DFT results

Calculations on CaRu2S5O in Cm, No. 8 with MACE-MPA-0 (machine-learned potential) (remark: doubtful: it relaxed to a cell whose proportions differ from the given one's by over 8%) yield an atomic volume of 17.9 Å^3/atom. With OFR2, we obtain for MgSc3Ir2 in P4/mmm an atomic volume of 19.0 Å^3/atom. With CHGNet 0.3.0 (machine-learned potential), we obtain for Al3InN2PAs in P1 an atomic volume of 16.9 Å^3/atom. Calculations on γ-TeO2 (uniaxial [100] strain of -2.4%) with DFT (r2SCAN) yield an atomic volume of 15.5 Å^3/atom. Measurements on unstrained TeO2 (P212121) find a volume of 15.23 Å³/atom (diffraction). Calculations on Rb2AlH5 in P4/mmm, No. 123 with hybrid DFT (HSE06) yield an atomic volume of 17.4 Å^3/atom. With DFT (r2SCAN), we obtain for Mo2P3 in P-6m2 (+2.25% biaxial strain in the (0001) plane) an atomic volume of 16.1 Å^3/atom. With DFT (PBEsol), we obtain for Ba3In2As3P in C2, No. 5 (under 2 GPa) an atomic volume of 29.5 Å^3/atom. With DFT-LDA, we obtain for Y3Hg2Ga in P4/mmm an atomic volume of 23.0 Å^3/atom. Calculations on LiAlCl4 in I-4 with SG4 yield an atomic volume of 30.5 Å^3/atom. Measurements on LiAlCl4 (P21/c) find a volume of 24.63 Å³/atom (diffraction). With MACE-MPA-0 (machine-learned potential), we obtain for TeSe3O in P1, No. 1 (-1% (010) biaxial strain) an atomic volume of 28.4 Å^3/atom. Calculations on In5NSb4 in I-4, No. 82 with AM05 yield an atomic volume of 29.7 Å^3/atom. With hybrid DFT (HSE06), we obtain for Zr2As in I4/mmm (-1% uniaxial strain along [001]) an atomic volume of 19.4 Å^3/atom. Calculations on Au2Ag2SnSb in I4mm with DFT (PBEsol) yield an atomic volume of 19.9 Å^3/atom. Calculations on Ba4In2AlGaO10 in Imm2, No. 44 with SevenNet-0 (machine-learned potential) yield an atomic volume of 16.1 Å^3/atom. With DFT (PBEsol), we obtain for ZrPtGa in P63/mmc (-0.75% uniaxial strain along [11-20]) an atomic volume of 16.7 Å^3/atom. With DFT (r2SCAN), we obtain for LiCaRuGa3 in R3m, No. 160 an atomic volume of 17.5 Å^3/atom. Calculations on NiN in F-43m, No. 216 with hybrid DFT (HSE06) yield an atomic volume of 9.7 Å^3/atom. Calculations on TiAl3-type Pd3In in I4/mmm, No. 139 (under 7.5 GPa) with hybrid DFT (HSE06) yield an atomic volume of 15.3 Å^3/atom. Calculations on Sr4SbTe2Cl in I4/mmm with mBEEF yield an atomic volume of 37.2 Å^3/atom. Calculations on CaAl2La in Fm-3m, No. 225 with BLYP yield an atomic volume of 28.1 Å^3/atom. Calculations on FeS in P63/mmc with optPBE-vdW yield an atomic volume of 12.6 Å^3/atom. Experiment gives FeS (P-62c) a volume of 15.09 Å³/atom (diffraction). With AM05, we obtain for BaNi3Li2 in P6/mmm an atomic volume of 15.2 Å^3/atom. Calculations on Y3PdIn2 in P-3m1, No. 164 with DFT (r2SCAN) yield an atomic volume of 25.0 Å^3/atom. Calculations on HgSnSe in Cmme (+1% biaxial strain in the (001) plane) with r2SCAN+rVV10 yield an atomic volume of 27.0 Å^3/atom. With vdW-DF-C09, we obtain for half-Heusler ScPdSb (+1.5% (001) biaxial strain) an atomic volume of 21.3 Å^3/atom. Calculations on BaZrO3 in Cmmm, No. 65 with hybrid DFT (HSE06) yield an atomic volume of 15.2 Å^3/atom. In experiments on BaZrO3 (Pm-3m), the volume is 14.73 Å³/atom (diffraction). Calculations on Au3Cu in P4/mmm, No. 123 with DFT (r2SCAN) yield an atomic volume of 16.0 Å^3/atom. As measured, Au3Cu (Pm-3m) has a volume of 15.58 Å³/atom (diffraction). Calculations on TiNbAl6 in Cmmm, No. 65 with DFT (r2SCAN) yield an atomic volume of 15.7 Å^3/atom. With hybrid DFT (HSE06), we obtain for LaTi2Rh2 in Fmmm an atomic volume of 19.8 Å^3/atom. Calculations on Y6Al2C in Fm-3m, No. 225 with DFT (r2SCAN) yield an atomic volume of 25.4 Å^3/atom. With r2SCAN+rVV10, we obtain for Pt3MoSe2Te6 in P3m1, No. 156 an atomic volume of 24.7 Å^3/atom. With SCAN+rVV10, we obtain for K3YNb2O8 in P-3m1, No. 164 an atomic volume of 17.1 Å^3/atom.